Within PBEsol, a neutral Ir vacancy in IrCoAl4 (P4/mmm) (24-atom cell) is found to have an average displacement of first-nearest-neighbor atoms away from the defect site of -0.042 Å and a maximum host-atom displacement Δr_max of 0.073 Å.

SnSi₂O₆ (C2) was studied in PBE, where its a equals 9.355 Å, its unit cell dimension b equals 4.958 Å, its cell length c equals 5.759 Å, its mass density equals 3.368 g/cm^3, its mean nearest-neighbour (NN) spacing equals 1.668 Å and its average distance from Sn to its 4 nearest neighbors equals 1.952 Å.

Within EAM (force field), ordered W₀.₈Mo₀.₂ (Fmmm) is found to have an atomic volume of 16 A^3/atom.

When MgO (Fm-3m) is measured, the ionisation energy is 6.7 eV (MIES). The (001) surface of MgO (Fm-3m) (8.5 Å film) was studied in PBE, where its ionization energy equals 5.2 eV.

Within PBEsol, an aluminum-on-silicon substitution (site 1 of 2) in WSiC₂ (P3m1) (1 in 8) is found to have a mean density of states in a window of roughly ±0.4 eV centred on EF of 0.323 states/eV per atom.

Experiment gives RuO2 (P42/mnm) a volume of 10.45 Å³/atom (diffraction). Within SevenNet-l3i5 (machine-learned potential), RuO₂ (P4₂/mnm) is found to have an atomic volume of 11 A^3/atom.

A neutral hydrogen interstitial in ordered SnS₁.₅Se₀.₅ (P3m1) (24-atom cell, from the pure elements) was studied in PET-OMat-S+D3(BJ) (machine-learned potential), where its ΔEf equals 0.3 eV.

Experiment gives bulk Ta2O5 (phase not stated) a band gap of 4.0 eV. A (001)-oriented surface of Ta₂O₅ (C2/m) (3.4 Å film) was studied in PBEsol, where its computed electronic band gap equals 0.7 eV.